Simulation summary

rhombohedral AsClMg₂ in R3m
functional: DFT (PBE)
cell length a: 4.385 Å
unit-cell parameter c: 19.79 Å
D_calc: 2.403 g/cm³
average distance from each atom to its closest neighbor: 2.550 Å

tetragonal Nb₂Se₆Zn in P4₂/mnm, at a pressure of 2 GPa
functional: DFT (PBE)
cell length a: 6.150 Å
unit-cell parameter c: 11.06 Å
D_calc: 5.757 g/cm³
average distance from each atom to its closest neighbor: 2.542 Å
shortest Zn–neighbor distance in the first coordination shell: 2.522 Å
largest Zn–ligand distance in the first coordination shell: 2.609 Å

ScAgC2 in P4/nmm, at 4 GPa
functional: DFT (PBE)
cell length a: 3.581 Å
unit-cell parameter c: 7.855 Å
D_calc: 5.832 g/cm³
average distance from each atom to its closest neighbor: 1.799 Å
shortest Ag–neighbor distance in the first coordination shell: 2.396 Å
largest Ag–ligand distance in the first coordination shell: 2.532 Å

tetragonal Al₂RhRu in P4/mmm
functional: DFT (PBEsol)
cell length a: 4.197 Å
unit-cell parameter c: 2.978 Å
D_calc: 8.164 g/cm³
average distance from each atom to its closest neighbor: 2.573 Å

GeSi7 in Pmm2, at 3 GPa
functional: DFT (PBEsol)
cell length a: 3.827 Å
b lattice parameter: 7.652 Å
unit-cell parameter c: 5.392 Å
D_calc: 2.831 g/cm³
average distance from each atom to its closest neighbor: 2.333 Å
shortest Ge–neighbor distance in the first coordination shell: 2.363 Å

β-Si₂Sr in I4₁/amd, +3% (110) biaxial strain
functional: DFT (PBE)
cell length a: 4.504 Å
unit-cell parameter c: 14.25 Å
D_calc: 3.308 g/cm³
average distance from each atom to its closest neighbor: 2.675 Å
shortest Si–neighbor distance in the first coordination shell: 2.376 Å
largest Si–ligand distance in the first coordination shell: 2.545 Å
experiment: Si2Sr (α-ThSi2 type, I41/amd): a = 4.438, c = 13.83 Å (high-pressure high-temperature synthesised form, X-ray diffraction), density 3.51 g/cm³ (high-pressure high-temperature synthesised form, X-ray diffraction)

rhombohedral CoPdSi₄ in R3̄m, at a pressure of 10 GPa
functional: r2SCAN meta-GGA
cell length a: 3.798 Å
unit-cell parameter c: 19.18 Å
D_calc: 5.777 g/cm³
average distance from each atom to its closest neighbor: 2.277 Å

Er2CoSi2 in C2/m
functional: DFT (PBE)
cell length a: 10.31 Å
b lattice parameter: 4.107 Å
unit-cell parameter c: 9.903 Å
lattice angle β of the conventional cell: 119.1 °
experiment: a = 10.285, b = 4.114, c = 9.884 Å (X-ray diffraction, on the paper's own axes)

trigonal MoO₉Te₂ in P3̄m1
functional: DFT (PBE)
cell length a: 5.391 Å
unit-cell parameter c: 6.598 Å
D_calc: 4.951 g/cm³
average distance from each atom to its closest neighbor: 1.901 Å

Ti2NbW3Al10 in P4mm, +3% biaxial strain in the (110) plane
functional: DFT-LDA
cell length a: 3.856 Å
unit-cell parameter c: 16.88 Å
D_calc: 6.687 g/cm³
average distance from each atom to its closest neighbor: 2.671 Å
shortest Ti–neighbor distance in the first coordination shell: 2.670 Å
largest Ti–ligand distance in the first coordination shell: 2.836 Å

SnTe in Cmcm
functional: rev-vdW-DF2
cell length a: 4.510 Å
b lattice parameter: 12.38 Å
unit-cell parameter c: 4.565 Å
D_calc: 6.420 g/cm³
average distance from each atom to its closest neighbor: 2.945 Å
shortest interatomic distance involving Sn: 2.945 Å
experiment: SnTe (Fm-3m): density 6.15 g/cm³ (solid at the melting point)

rhombohedral K₂LiO₆Os₂ in R3̄, -2.4% [0001] uniaxial strain
functional: DFT (PBE)
cell length a: 5.462 Å
unit-cell parameter c: 17.96 Å
D_calc: 6.028 g/cm³
average distance from each atom to its closest neighbor: 2.156 Å
shortest O–neighbor distance in the first coordination shell: 2.001 Å
largest O–ligand distance in the first coordination shell: 2.009 Å

tetragonal BiPb in P4/mmm
functional: DFT (PBEsol)
cell length a: 3.458 Å
unit-cell parameter c: 5.089 Å
D_calc: 11.36 g/cm³
average distance from each atom to its closest neighbor: 3.458 Å
shortest interatomic distance involving Pb: 3.458 Å

scheelite-type GeHfO₄, at a pressure of 10 GPa
functional: r2SCAN meta-GGA
cell length a: 4.796 Å
unit-cell parameter c: 10.30 Å
D_calc: 8.835 g/cm³
average distance from each atom to its closest neighbor: 1.817 Å
shortest Hf–neighbor distance in the first coordination shell: 2.102 Å
largest Hf–ligand distance in the first coordination shell: 2.207 Å
experiment: GeHfO4 (scheelite, I41/a) at ambient pressure: a = 4.862 Å (X-ray diffraction)

CoNi2Si6 in P-3m1
functional: DFT (PBEsol)
cell length a: 3.783 Å
unit-cell parameter c: 9.240 Å
D_calc: 5.000 g/cm³
average distance from each atom to its closest neighbor: 2.292 Å

orthorhombic NiSi in Pnma
functional: DFT (PBE)
cell length a: 5.198 Å
b lattice parameter: 3.338 Å
unit-cell parameter c: 5.637 Å
D_calc: 5.893 g/cm³
average distance from each atom to its closest neighbor: 2.288 Å
shortest Ni–neighbor distance in the first coordination shell: 2.288 Å
experiment: a = 5.182, b = 3.334, c = 5.619 Å (powder X-ray diffraction, on the paper's own axes), density 5.86 g/cm³ (B31 (MnP type))

zinc blende CuO
functional: r2SCAN meta-GGA
cell length a: 4.469 Å
D_calc: 5.918 g/cm³
average distance from each atom to its closest neighbor: 1.935 Å
experiment: CuO (tenorite, C2/c): density 6.4 g/cm³

Au3In2 in P-3m1, +2.4% biaxial strain in the (0001) plane
functional: DFT (PBE)
cell length a: 4.808 Å
unit-cell parameter c: 5.671 Å
D_calc: 12.00 g/cm³
average distance from each atom to its closest neighbor: 2.828 Å
shortest In–neighbor distance in the first coordination shell: 2.789 Å
largest In–ligand distance in the first coordination shell: 3.474 Å
experiment: unstrained Au3In2 (P-3m1): a = 4.537, c = 5.659 Å (X-ray diffraction)

rhombohedral BiRh₂SbZr₂ in R3m, +1.5% [0001] uniaxial strain
functional: DFT (PBE)
cell length a: 4.490 Å
unit-cell parameter c: 22.49 Å
D_calc: 9.122 g/cm³
average distance from each atom to its closest neighbor: 2.747 Å
shortest Bi–neighbor distance in the first coordination shell: 2.788 Å
largest Bi–ligand distance in the first coordination shell: 2.832 Å

SnSi6Ge7 in C2
functional: DFT (PBEsol)
cell length a: 12.55 Å
b lattice parameter: 5.617 Å
unit-cell parameter c: 8.878 Å
D_calc: 4.266 g/cm³
average distance from each atom to its closest neighbor: 2.413 Å
lattice angle β of the conventional cell: 98.16 °

monoclinic BaSb₂ in P2₁/m, +1.5% [010] uniaxial strain
functional: DFT (PBE)
cell length a: 5.225 Å
b lattice parameter: 4.527 Å
unit-cell parameter c: 9.466 Å
D_calc: 5.763 g/cm³
average distance from each atom to its closest neighbor: 3.158 Å
shortest Ba–neighbor distance in the first coordination shell: 3.555 Å

monoclinic ordered Sn₀.₂₅Ge₀.₁₂₅Si₀.₆₂₅ in Cm
functional: DFT (PBEsol)
cell length a: 15.03 Å
b lattice parameter: 4.042 Å
unit-cell parameter c: 6.969 Å
D_calc: 3.969 g/cm³
average distance from each atom to its closest neighbor: 2.434 Å
lattice angle β of the conventional cell: 117.1 °

orthorhombic GeO₈Si₂Sn in Immm, at a pressure of 9 GPa
functional: DFT (PBEsol)
cell length a: 5.710 Å
b lattice parameter: 6.077 Å
unit-cell parameter c: 6.222 Å
D_calc: 5.776 g/cm³
average distance from each atom to its closest neighbor: 1.806 Å
shortest O–neighbor distance in the first coordination shell: 1.758 Å

tetragonal Cu₅Mn₂Nb₈ in P4₂/mnm
functional: DFT (PBE)
cell length a: 9.562 Å
unit-cell parameter c: 5.148 Å

trigonal Co₂Fe₃Mn in P3̄m1, +0.5% (0001) biaxial strain
functional: DFT (PBEsol)
cell length a: 3.974 Å
unit-cell parameter c: 4.826 Å
D_calc: 8.563 g/cm³
average distance from each atom to its closest neighbor: 2.410 Å
shortest Co–neighbor distance in the first coordination shell: 2.409 Å
largest Co–ligand distance in the first coordination shell: 2.432 Å

Y2CoGa8 in P4/mmm
functional: DFT (PBE)
cell length a: 4.245 Å
unit-cell parameter c: 11.15 Å
D_calc: 6.567 g/cm³
average distance from each atom to its closest neighbor: 2.763 Å
experiment: a = 4.249, c = 11.053 Å (tetragonal Ho2CoGa8 type, powder XRD)

Sc2Hf5ZrN2 in Amm2, -2.25% biaxial strain in the (100) plane
functional: DFT (PBEsol)
cell length a: 9.658 Å
b lattice parameter: 3.094 Å
unit-cell parameter c: 11.71 Å
D_calc: 10.46 g/cm³
average distance from each atom to its closest neighbor: 2.343 Å
shortest Hf–neighbor distance in the first coordination shell: 2.139 Å

Y3Sc2AlN6 in Cm
functional: r2SCAN meta-GGA
cell length a: 14.65 Å
b lattice parameter: 3.259 Å
unit-cell parameter c: 6.532 Å
D_calc: 5.098 g/cm³
average distance from each atom to its closest neighbor: 2.217 Å
lattice angle β of the conventional cell: 102.4 °

hexagonal B₂NP in P6̄m2
functional: PBE+D3(BJ)
cell length a: 2.913 Å
unit-cell parameter c: 6.543 Å
D_calc: 2.300 g/cm³
average distance from each atom to its closest neighbor: 1.682 Å

InGaAl2O6 in R3, at 2.5 GPa
functional: DFT (PBEsol)
cell length a: 4.991 Å
unit-cell parameter c: 13.50 Å
D_calc: 5.724 g/cm³
average distance from each atom to its closest neighbor: 1.906 Å
shortest O–neighbor distance in the first coordination shell: 1.861 Å
largest O–ligand distance in the first coordination shell: 2.119 Å

rhombohedral LaNaO₂ in R3̄m
functional: DFT (PBEsol)
cell length a: 3.645 Å
unit-cell parameter c: 16.57 Å
D_calc: 5.065 g/cm³
average distance from each atom to its closest neighbor: 2.472 Å

rhombohedral GeMgO₃ in R32
functional: DFT (PBE)
cell length a: 5.061 Å
unit-cell parameter c: 13.51 Å
D_calc: 4.817 g/cm³
average distance from each atom to its closest neighbor: 1.953 Å
shortest Mg–neighbor distance in the first coordination shell: 1.996 Å
largest Mg–ligand distance in the first coordination shell: 2.201 Å
experiment: GeMgO3 (ilmenite, R-3): density 4.97 g/cm³